Computed values

Experimentally, CsF (Fm-3m) has a highest zone-centre phonon of 127 cm⁻¹ (film, far-infrared transmission). PET-OMAD-S (machine-learned potential) gives rock-salt CsF in Fm-3m (remark: without LO-TO splitting) a highest-frequency Γ mode without LO–TO splitting of 112 cm⁻¹.
As measured, PbTe (Fm-3m) at ambient pressure has a volume of 33.73 Å³/atom (diffraction). GFN1-xTB (tight binding) gives altaite (PbTe) (under 3 GPa pressure) a V/N of 29 Å3/atom.